Computed values

DFT-r2SCAN run on hexagonal Sr7H12Br2 [No. 174] finished: volume = 17 Å³ per atom
DFT-r2SCAN run on hexagonal CsScAu2Sb2 [No. 194] finished: bulk modulus = 45 GPa
r²SCAN+U run on orthorhombic Ti4W6O25 [No. 63] finished: formation energy = -2.5 eV per atom
DFT-r2SCAN run on (40-1)-oriented monoclinic Sr4Nb5O15 surface [No. 12] finished: surface energy = 1.2 J/m²
the filling of voids (a learned potential's choice of filling) run on triclinic K2BaV2(PO4)4 [No. 2], element: Li finished: Li atoms taken up per formula unit = 2
DFT-r2SCAN run on LuScMg4Rh4 [Amm2] finished: density = 6.80 g/cm³, energy above competing phases = 122 meV/atom, cohesive energy = 4.26 eV/atom, states at Fermi level = 0.37 per eV per atom
r²SCAN+rVV10 run on cubic NaBiSe2 [No. 227] finished: bulk modulus = 42 GPa
the study of a defect in HSE06 (with r²SCAN+rVV10's lattice and size correction) run on K2MoO4 [C2/m], Tc on Mo's site finished: dopant donor level below the conduction-band bottom, by HSE06 = 2.96 eV, defect's acceptor level by HSE06, above the valence-band top = 5.46 eV, defect's deepest level by HSE06, from the nearer band edge = 2.96 eV
DFT-HSE06 run on rhombohedral Ba3BeO4 [No. 167] finished: calculated least direct gap = 4.34 eV, calculated band gap with spin-orbit coupling = 4.24 eV
HSE06 (on a learned potential's structures, which DFT didn't relax again where its forces were small, with any size correction from that potential's own relaxations, and in HSE06's lattice) run on O3-type sodium chromite, ion: O, by: vacancy, directions: 1 (remark: here with no correction for the supercell's size) finished: migration barrier for O by vacancies along the easiest path, by HSE06 = 1.69 eV
DFT-r2SCAN run on rhombohedral Tb2MgNi9Ga3B3 [No. 166] finished: density = 8.16 g/cm³, energy above competing phases = -9 meV/atom, states at Fermi level = 0.55 per eV per atom
DFT-r2SCAN run on (100)-oriented orthorhombic SrPtO3 surface [No. 62] finished: surface energy = 1.4 J/m²
r²SCAN+rVV10 run on (130)-oriented monoclinic Sr4GeTe2 surface [No. 9] (remark: may be polar) finished: surface energy = 0.7 J/m²
r²SCAN+rVV10 run on (103)-oriented tetragonal Lu2Pd surface [No. 139] finished: surface energy = 1.2 J/m²
r²SCAN+rVV10 run on rhombohedral Rb2Ti3InBi4 [No. 166] (remark: the magnetic order is undecided) finished: magnetic moment = 0.2 μB per atom
DFT-r2SCAN run on trigonal Nb10Ge7 [No. 162] finished: magnetic moment = 0.0 μB per atom
r²SCAN+rVV10 run on (010)-oriented orthorhombic Sc4GeSi2Te surface [No. 63] finished: work function = 3.8 eV
an estimate of Ce³⁺'s light (r²SCAN+U ΔSCF and a learned potential's force constants) run on BaInI3 [Pnma] finished: estimated Stokes shift of Ce³⁺ = 0.08 eV, estimated width of each of Ce³⁺'s two emission bands at 300 K = 105 meV
r²SCAN+U ΔSCF, scaled to measurement run on rhombohedral Ba3Mo2O6N2 [No. 166] finished: estimated energy of Ce³⁺'s lowest 4f-5d absorption = 3.44 eV
DFT-HSE06 run on tetragonal CuGaSnS4 [No. 82] finished: calculated least direct gap = 2.22 eV, calculated band gap with spin-orbit coupling = 2.21 eV, density = 4.04 g/cm³, energy above competing phases = 28 meV/atom
r²SCAN+D4 run on Sb3AsTe2 [P3m1] finished: formation energy = -0.1 eV per atom
DFT-r2SCAN run on Ti10O19 [P-1], (001) surface finished: work function = 4.1 eV
DFT-HSE06 run on LiZn3GaO5 [Pna21] finished: volume = 11 Å³ per atom
DFT-r2SCAN run on WTc3C2 [P63/mmc] finished: shear modulus = 199 GPa, Young's modulus = 503 GPa
DFT-r2SCAN run on orthorhombic LiZn5Ti12O30 [No. 38] finished: shear modulus = 58 GPa, Young's modulus = 157 GPa
DFT-r2SCAN run on hexagonal RbHf12B27 [No. 191] finished: density = 9.87 g/cm³, energy above competing phases = 56 meV/atom, cohesive energy = 7.01 eV/atom, states at Fermi level = 0.12 per eV per atom
DFT-r2SCAN run on tetragonal Gd2YMg2Si3O11N [No. 82] finished: bulk modulus = 166 GPa
DFT-r2SCAN run on (0001)-oriented hexagonal K3Ta3Si2O13 surface [No. 189] finished: ionization energy = 6.1 eV
r²SCAN+rVV10 run on monoclinic Mg2ScSbN4 [No. 13] finished: bulk modulus = 179 GPa
r²SCAN with independent particles and HSE06's gap, at long wavelengths run on Ba4SrH4(CN2)3 [P4/mbm], gap: HSE06, wavelength: 589, thickness: 500 finished: long-wave refractive index by independent particles = 1.90, long-wave birefringence by independent particles = 0.152
DFT-r2SCAN run on half-Heusler ZrIrAs finished: volume = 19 Å³ per atom
DFT-r2SCAN run on cubic ScZr3O4 [No. 221] finished: density = 6.77 g/cm³, cohesive energy = 6.64 eV/atom, states at Fermi level = 0.423 per eV per atom